Simulation summary

TPSS run on MgSc2TiO (space group P4/mmm), on the lattice of MgSc2ZrO finished: calculated band gap = 0.0 eV
SCAN run on CoNiAl6 (space group P-6m2) finished: calculated band gap = 0.0 eV
rev-vdW-DF2 run on InGa3Tl4Se8 (space group P3m1), +1% biaxial strain in the (0001) plane finished: calculated band gap = 0.0 eV
M06-HF run on PtSiS (space group Pca21) finished: calculated band gap = 5.9 eV
PBEsol run on InAl2As3 (space group Imm2), +2% uniaxial strain along [001], other dimensions held finished: calculated band gap = 0.9 eV
HSE06 run on Sc2In2C (space group R-3m) finished: calculated band gap = 0.0 eV
HSE06 run on Cu4FeAl5 (space group P4/mmm) finished: calculated band gap = 0.0 eV
LC-ωPBE run on rhombohedral Al4C3, +1.2% shear, axes [1-100] and [11-20] finished: calculated band gap = 7.2 eV [experiment: unstrained Al4C3 (R-3m): band gap = 2.3 eV (single crystal, optical absorption)]
HSE06+D3 run on C8H4N2 (space group P21/c), P = 3 GPa finished: calculated band gap = 3.9 eV
LDA run on IrNi8 (space group I4/mmm) finished: calculated band gap = 0.0 eV
GW (G0W0 from r²SCAN) run on Sr2LiO2I (space group R-3m) finished: calculated band gap = 4.3 eV
LDA run on SbSiSe (space group P4/nmm) finished: calculated band gap = 0.0 eV
HSE06 run on La4PtCu2Pd (space group Pmm2) finished: calculated band gap = 0.0 eV
HSE12s run on YZn4Ga2 (space group Cmmm), P = 5 GPa finished: calculated band gap = 0.0 eV
HSE06 run on Pb4SSe2Te (space group P2/m) finished: calculated band gap = 0.6 eV
DD-RSH-CAM run on C2N2S2Se (space group Pnma) finished: calculated band gap = 4.4 eV
HSE06 run on SrCaMgAl7 (space group P-4m2), P = 8 GPa finished: calculated band gap = 0.0 eV
r2SCAN run on B19 MoPt, under uniaxial strain of -1% in the [100] direction finished: calculated band gap = 0.0 eV
TASK run on Sn2SeTe (space group Cm) finished: calculated band gap = 0.8 eV
N12 run on Ca2ZnSb2 (space group C2/m), +2% (010) biaxial strain finished: calculated band gap = 0.0 eV
HSE06 run on Sr4Al5La (space group P4/mmm) finished: calculated band gap = 0.0 eV
PBE0@PBE run on MgZnO2 (space group P3m1) finished: calculated band gap = 4.4 eV [experiment: MgZnO2 (alloy, P63mc): band gap = 4.5 eV (film)]
HSE06 run on UMn2Sn2 (space group I4/mmm) (remark: not the ground state) finished: calculated band gap = 0.0 eV
LDA run on Rh3Ni2Cu (space group P3m1) finished: calculated band gap = 0.0 eV